NaSrSCl (space group P4/mmm) by HSE -> theoretical least direct gap 4.04 eV
FHgO2Se (space group P-1, no. 2) by HSE -> theoretical least direct gap 4.43 eV
antifluorite dimagnesium silicide by HSE -> theoretical least direct gap 2.54 eV, density 2.00 g/cm³, energy above competing phases -67 meV/atom; vs lab value: smallest direct gap = 2.17 eV (roughly, at 77 K, by reflectivity), density = 1.94 g/cm³ (300 K)
praseodymium stannate (space group Fd-3m) by HSE (remark: 4f levels left out) -> theoretical least direct gap 4.39 eV, theoretical band gap with spin-orbit coupling 4.38 eV